DFT results

Crystal, Space group, Case, experiment, Method, Remark, Cell volume per atom [A^3/atom]
Mn, R-3m, -1% biaxial strain in the (0001) plane, unstrained Mn (I-43m): volume 12.20 Å³/atom (diffraction), MS-B86bl, -, 10
H4PbNCl3, R3, at 12 GPa, -, PET-MAD-S 1.6 (machine-learned potential), -, 14
Ni2P, Fm-3m, -, Ni2P (P-62m): volume 11.17 Å³/atom (diffraction), OFR2, -, 12
LiMg3La2Pd4, C222, -, -, optB88-vdW, -, 21
wurtzite BN, -, -3% uniaxial strain along [11-20], unstrained BN (F-43m): volume 5.91 Å³/atom (diffraction), non-SCC DFTB (tight binding), -, 6
InAlGa2TeSe3, Cm, +1.6% biaxial strain in the (100) plane, -, HSE06+D3(BJ), -, 27
RbCdYBr5Cl, P1, +2% uniaxial strain along [001], -, PBEsol, -, 36
BiCrO3, R-3c, -, "BiCrO3 (C2/c): volume 11.79 Å³/atom (130 K, diffraction)", PBEsol, not the ground state, 11
Cu2ZnGeTe4, I-42m, -4.5% uniaxial strain along [110], -, MACE-MPA-0 (machine-learned potential), -, 28
PbGe2, C2/m, -, -, PBEsol, -, 28
ScAl2N3, I-4m2, -, -, WC, -, 12
NaCuS, P4/nmm, -, -, r2SCAN, -, 17
Na2MnI5Br, I4mm, -, -, HSE06, -, 41
TaNb2Mo2Rh, I4mm, -, -, BEEF-vdW, -, 17
W3MoS3Se5, P3m1, -, -, rVV10, -, 20
CuPd, P3m1, -, CuPd (Pm-3m): volume 13.34 Å³/atom (diffraction), HSEsol+SOC, -, 13
Nb3Ni, Pm-3n, -, -, LDA, -, 16
AlIn3P4, P-43m, -2% uniaxial strain along [111], -, PET-MAD-S 1.6 (machine-learned potential), -, 24
Fe4PdPt3, C222, -, -, r2SCAN, -, 14
TiRh5, Cmmm, +1% uniaxial strain along [001], -, HISS, -, 14
chalcopyrite MgSiP2, I-42d, -1.5% uniaxial strain along [001], unstrained MgSiP2 (I-42d): volume 20.65 Å³/atom (diffraction), WC, -, 21
Ta3ZrW2, P4/mmm, -, -, r2SCAN-L, -, 18
GaAlAs2, R-3m, -, -, HSE06, -, 19
Pt, I4/mmm, -, Pt (Fm-3m): volume 15.08 Å³/atom (diffraction), r2SCAN, -, 15